According to HSE12s, AlBN₂(1 0 0) surface (space group P4̄m2) (thickness t = 12.6 Å) has a computed smallest direct gap of 3.901 eV.
At the MS-PBEl level, the (10-10) surface of NiAs-type CoS (space group P63/mmc) (11.4 Å film) (remark: doubtful: it includes the strain energy of another functional's geometry) shows a surface energy of 0.56 J/m2.
At the r²SCAN level, La₂Pd₂Pt(0 0 1) surface (space group Immm) (thickness t = 8.0 Å) shows a surface energy of 1.38 J/m2.
According to N12, MoTa₂(1 0 0) surface (space group C2/m) (thickness t = 8.0 Å) has a computed band gap of 0.00 eV.
At the r²SCAN level, Ga substituting for In (site 2 of 4) in Ni6CuIn5 (space group P-6m2) (1 in 15) shows a substitution energy of -0.36 eV.
At the GGA-PBEsol level, Ca₂Mn₂NP₂(0 1 0) surface (space group C2/m) (thickness t = 7.4 Å) shows a computed band gap of 0.00 eV.
According to AM05, a neutral Hf-on-Ge antisite in Hf2NbGe (space group P4/mmm) (32-atom cell, from the pure elements) (remark: doubtful: it includes the strain energy of another functional's geometry) has a defect formation energy of 2.04 eV.
According to LDA, neutral interstitial Y (Yᵢ) in PTeY₂ (space group R3̄m) (28-atom cell, chemical potentials of the pure elements) (remark: doubtful: it includes the strain energy of another functional's geometry) has a defect formation energy of 3.48 eV.
According to HISS, Sr at the Ca position (SrCa) (site 1 of 2) in B₃Ca₄O₁₀Sm (space group Cm) (sublattice concentration 1/8) (remark: doubtful) has a computed widest gap near the Fermi level of 5.958 eV.
According to optB86b-vdW, neutral C at an interstitial site (Cᵢ) in Al₃GeIrSnY₃ (space group P3) (27-atom host supercell) has a density of states within about 0.4 eV of the Fermi level of 0.354 states/eV per atom.
At the SOGGA11 level, Ni₂PtS₂SeTe₃ (space group P1) (remark: doubtful: it includes the strain energy of another functional's geometry) shows an energy of formation of -0.23 eV/atom.
At the GGA-PBEsol level, a (111) film of AuGa₂ (around 10 angstroms thick, outermost gallium swapped out for zinc) shows a mean distance to the nearest neighbour of 2.575 Å, a height between the outermost atoms of 7.831 Å and a distance from a replaced site to the nearest atom of the rest of the film of 2.541 Å.
According to LDA, a sheet of Ge₂H₃Si₁₀ (F substituted for the outermost H atoms) has an electron affinity of 6.45 eV.
At the r²SCAN level, Ir₅Mo₄V (space group P4/mmm) shows a density of states within about 0.2 eV of the Fermi level of 0.650 states/eV per atom.
At the r2SCAN+rVV10 level, V substituting for Nb (next to 2 Mo, 4 Nb and 8 Ti) in Ti5Nb5Mo2 (space group C2/m) (6.67% V) shows a density of states within about 0.4 eV of the Fermi level of 1.343 states/eV per atom.
At the GGA-PBEsol level, B₂W₃ (space group P4/mbm) shows an energy of formation of -0.32 eV/atom.
According to r²SCAN, Ca₂Pt₂Sn (space group Immm) has a density of states within about 0.2 eV of the Fermi level of 0.478 states/eV per atom.
At the mBEEF level, S₆Te₂Zr (space group C2/m) shows a computed widest gap near the Fermi level of 1.276 eV and a computed gap between filled and empty levels of 1.276 eV.
According to GGA-PBEsol, Cr₂S₄Zr(0 0 1) surface (space group C2/m) (thickness t = 5.4 Å) has a computed band gap of 0.00 eV.
At the r²SCAN level, a (010) film of CdNiF4 (about 10 Å thick ({110} on the underlying tetragonal axes), with Br for the outermost F) shows a net moment of 0.33 μB/atom.
According to r²SCAN, Mo at the Ta position (MoTa) in M-yttrium tantalate (12.5% Mo-doped) has a computed widest gap near the Fermi level of 2.482 eV and a computed gap between filled and empty levels of 0.857 eV. Experimentally, undoped YTaO4 (C2/c) has an optical gap of 5.0 eV (single crystal, absorption edge from Tauc plots of polarized transmittance).
According to OFR2, Lu at the La position (LuLa) in CaCuLaPd (space group F4̄3m) (sublattice concentration 1/8) has a density of states within about 0.4 eV of the Fermi level of 0.644 states/eV per atom.
According to GGA-PBEsol, wolframite indium tantalate(0 0 1) surface (thickness t = 7.8 Å) has a mean distance to the nearest neighbour of 1.934 Å, a distance between the film's outermost nuclei of 6.858 Å and a shortest distance between two atoms of 1.829 Å.
At the LDA level, a neutral Li vacancy in Rb2NaLiTe2 (space group P-4m2) (24-atom cell) shows a net spin moment of the cell of 0.953 μB and a largest spin moment on one atom of 0.180 μB.